Benchmark for La5In3Br (P63/mcm)

Volume
- calculated, DFT (r2SCAN): 32.36 Å³/atom
- calculated, r2SCAN+rVV10: 31.73 Å³/atom
- experiment: 31.74 Å³/atom (293 K, diffraction)